Calculated properties

| Formula | Symmetry | Case | Theory | Remark | Result | measured |
|---|---|---|---|---|---|---|
| orthorhombic PbF2 | - | +2.4% equibiaxial strain in (001) | PBEsol | - | mean atomic volume 16 A^3/atom | unstrained PbF2 (Pnma): volume = 15.91 Å³/atom (diffraction) |
| MnZn4S5 | P3m1 | P3m1 ordering, 20% unlike pairs | SevenNet-0 (machine-learned potential) | - | ΔE_f -0.8 eV per atom | - |
| Mg3Cd4HgSe8 | Pm | -1% equibiaxial strain in (010) | B3LYP | - | calculated E_gap 2.3 eV | - |
| Pd2TeSeS2 | P2_1 | - | rVV10 | - | smallest first-neighbour distance of sulfur 2.314 angstrom; distance from S to its farthest first-shell neighbor 2.465 angstrom | - |
| Zr3N2O3 | Cmcm | +0.5% uniaxial strain along [001] | PBE0@PBE | - | calculated E_gap 5.0 eV | - |
| Hf3Ti3C4 | P3m1 | - | PBEsol | - | cell length a 3.163 angstrom; c-axis lattice parameter 15.63 angstrom; theoretical density 8.914 g/cm³; average distance from each atom to its closest neighbor 2.158 angstrom | - |
| Ba2PbSn3O9 | P4/mmm | - | mBJ | - | calculated E_gap 2.4 eV | - |
| LaZrGa2Pb2 | Amm2 | - | PBEsol | - | density of states within about 0.2 eV of the Fermi energy 0.646 states/eV per atom | - |
| Li2IrS3 | C2/m | - | PBE | doubtful: it relaxed to a cell whose proportions differ from the given one's by over 8% | ΔE_f -0.4 eV per atom | - |
| HfNb2TiC4 | C2/m | +1.2% equibiaxial strain in (001) | MACE-MPA-0 (machine-learned potential) | - | mean atomic volume 12 A^3/atom | - |
| Co8Si3Ge | Pm | treated as non-magnetic | PBE | - | density of states within about 0.4 eV of the Fermi energy 1.082 states/eV per atom; ΔE vs. the FM-initialized calculation 7.37 meV per Co atom | - |
| orthorhombic ZnSiN2 | - | +0.8% equibiaxial strain in (010) | PBEsol | - | strain-induced change in total energy 1.620 meV/atom; avg. in-plane stress (+ = tension) 3.271 GPa | - |
| SnGeSi2O8 | Cmmm | +1.6% equibiaxial strain in (001) | PBE | - | mean atomic volume 10 A^3/atom | - |
| wurtzite ZnO | P63mc | +2% uniaxial strain along [1-100] | PW91 | without LO-TO splitting | highest optical phonon frequency at Γ 530 cm-1 | unstrained ZnO (P63mc): highest zone-centre phonon = 551.7 cm⁻¹ (single crystal, 10 K, inelastic neutron scattering) |
| SnHfSiO6 | P2 | +1% [010] uniaxial strain | PBEsol | - | cell length a 5.570 angstrom; length of lattice vector b 6.373 angstrom; c-axis lattice parameter 5.690 angstrom; theoretical density 3.885 g/cm³; average distance from each atom to its closest neighbor 1.761 angstrom; smallest first-neighbour distance of silicon 1.626 angstrom | - |
| Ba2SrTi3O9 | Pmm2 | -1% uniaxial strain along [010] | rigid-ion Morse (force field) | doubtful | mean atomic volume 13 A^3/atom | - |
| Ga2AlAs2P | I-4m2 | - | PBEsol+D3(BJ) | - | ΔE_f -0.3 eV per atom | - |
| rocksalt HfN | - | +1.5% equibiaxial strain in (001) | MACE-MPA-0 (machine-learned potential) | - | strain-induced change in total energy 8.516 meV/atom; avg. in-plane stress (+ = tension) 7.531 GPa | - |
| Sc2PbSi | Pmn2_1 | - | PBE | - | density of states within about 0.2 eV of the Fermi energy 0.586 states/eV per atom | - |
| L10 FePd | P4/mmm | no spin | LDA | - | calculated E_gap 0.0 eV | - |
| AgSbO2 | P4mm | - | HSE06@PBE | - | calculated minimum vertical band gap 2.369 eV | - |
| Ca2PbHf3O9 | P4/mmm | at 4 GPa | PBE | - | cell length a 4.085 angstrom; c-axis lattice parameter 12.27 angstrom; theoretical density 7.844 g/cm³; average distance from each atom to its closest neighbor 2.201 angstrom; mean distance d_avg of the 12 nearest atoms from the Ca site 2.867 angstrom | - |
| CsNaNb2O6 | P4/mmm | - | MACE-MPA-0 (machine-learned potential) | - | ΔE_f -2.4 eV per atom | - |
| Ge4SSe2Te | Pm | - | GLLB-SC | - | electron effective mass 0.25 m0 | - |